{"compound": "orthorhombic TlCuBeSe2", "space_group": "Pmc2_1, No. 26", "method": "r²SCAN+rVV10", "theoretical band gap [eV]": 1.12}
{"compound": "half-Heusler ZrIrSb", "experiment": "optical gap 1.9 eV (diffuse reflectance)", "method": "hybrid DFT (HSE06)", "theoretical band gap [eV]": 2.09}
{"compound": "tetragonal BaNiSn3", "space_group": "I4mm, No. 107", "method": "r²SCAN+rVV10", "theoretical band gap [eV]": 0.00}
{"compound": "monoclinic ZnW2O2S5", "space_group": "C2, No. 5", "method": "hybrid DFT (HSE06)", "theoretical band gap [eV]": 2.21}
{"compound": "triclinic Rb2SnTeO6", "space_group": "P-1, No. 2", "method": "hybrid DFT (HSE06)", "theoretical band gap [eV]": 3.82}
{"compound": "monoclinic HgGa2SeS3", "space_group": "P2, No. 3", "method": "hybrid DFT (HSE06)", "theoretical band gap [eV]": 2.27}
{"compound": "tetragonal BaNi2Ge2", "space_group": "I4/mmm, No. 139", "method": "DFT (r2SCAN)", "theoretical band gap [eV]": 0.00}
{"compound": "HfTiN2", "space_group": "R-3m", "method": "DFT (r2SCAN)", "theoretical band gap [eV]": 0.00}
{"compound": "orthorhombic CuBeBr3", "space_group": "Pmna, No. 53", "method": "hybrid DFT (HSE06)", "theoretical band gap [eV]": 3.53}
{"compound": "monoclinic Li11Ir7Pt4Ga22", "space_group": "C2/m, No. 12", "method": "DFT (r2SCAN)", "theoretical band gap [eV]": 0.00}
{"compound": "tetragonal LaMo2Si2C", "space_group": "P4/mmm, No. 123", "method": "DFT (r2SCAN)", "theoretical band gap [eV]": 0.00}
{"compound": "chalcopyrite zinc silicon arsenide", "experiment": "band gap 1.7 eV (chalcopyrite, 300 K, direct)", "method": "DFT (r2SCAN)", "theoretical band gap [eV]": 1.43}
{"compound": "monoclinic Ba5W2O11", "space_group": "C2/m, No. 12", "method": "hybrid DFT (HSE06)", "theoretical band gap [eV]": 4.24}
{"compound": "Hg2CdZnS4", "space_group": "I-4", "method": "hybrid DFT (HSE06)", "theoretical band gap [eV]": 1.45}
{"compound": "rhombohedral BAs (boron arsenide)", "space_group": "R3m, No. 160", "experiment": "BAs (cubic (zinc blende), F-43m): band gap 1.82 eV (single crystal, 300 K, UV-visible absorption)", "method": "hybrid DFT (HSE06)", "theoretical band gap [eV]": 1.85}
{"compound": "monoclinic BiGa2Al(BO3)4", "space_group": "C2, No. 5", "method": "DFT (r2SCAN)", "theoretical band gap [eV]": 4.55}
{"compound": "trigonal MgBr2 (magnesium bromide)", "space_group": "P-3m1, No. 164", "experiment": "band gap 8.2 eV", "method": "hybrid DFT (HSE06)", "theoretical band gap [eV]": 5.58}
{"compound": "tetragonal Li2PbZnO4", "space_group": "I-4, No. 82", "method": "DD-r²SCANH with spin-orbit coupling", "theoretical band gap [eV]": 3.17}
{"compound": "monoclinic PbHgCl6", "space_group": "C2, No. 5", "method": "hybrid DFT (HSE06)", "theoretical band gap [eV]": 2.27}
{"compound": "cubic Ba2RhTaO6", "space_group": "Fm-3m, No. 225", "method": "hybrid DFT (HSE06)", "theoretical band gap [eV]": 3.05}
{"compound": "trigonal GeSe (germanium selenide)", "space_group": "P-3m1, No. 164", "experiment": "GeSe (Pnma): band gap 1.0 eV (single crystal, optical absorption)", "method": "hybrid DFT (HSE06)", "theoretical band gap [eV]": 1.43}
{"compound": "cubic Ac2Sn2O7", "space_group": "Fd-3m, No. 227", "method": "an optimally tuned hybrid with spin-orbit coupling", "theoretical band gap [eV]": 4.42}
{"compound": "cubic perovskite AgMgF3", "method": "DFT (r2SCAN)", "theoretical band gap [eV]": 2.70}
{"compound": "tetragonal ZnInAlSe4", "space_group": "I-4, No. 82", "method": "hybrid DFT (HSE06)", "theoretical band gap [eV]": 2.46}
{"compound": "cristobalite-like germanium diselenide", "space_group": "I-42d, No. 122", "experiment": "GeSe2 (P21/c): band gap 2.74 eV (at an unstated temperature)", "method": "hybrid DFT (HSE06)", "theoretical band gap [eV]": 2.37}
{"compound": "monoclinic K2Cu10S7", "space_group": "C2, No. 5", "method": "DFT (r2SCAN)", "theoretical band gap [eV]": 0.00}
{"compound": "tetragonal Sr3Ga2O5I2", "space_group": "I4/mmm, No. 139", "method": "DD-RSH-CAM with spin-orbit coupling", "theoretical band gap [eV]": 3.07}
{"compound": "orthorhombic Hf2N2Te", "space_group": "Immm, No. 71", "method": "hybrid DFT (HSE06)", "theoretical band gap [eV]": 1.57}
{"compound": "monoclinic LiSnOBr", "space_group": "P2_1/m, No. 11", "method": "rev-vdW-DF2", "theoretical band gap [eV]": 1.84}
{"compound": "tetragonal AcZrN2", "space_group": "P4/nmm, No. 129", "method": "DFT (r2SCAN)", "theoretical band gap [eV]": 0.00}
{"compound": "trigonal WSiO5", "space_group": "P321, No. 150", "method": "hybrid DFT (HSE06)", "theoretical band gap [eV]": 3.68}
{"compound": "hexagonal Na2S (sodium sulfide)", "space_group": "P6_3/mmc, No. 194", "method": "hybrid DFT (HSE06)", "theoretical band gap [eV]": 2.75}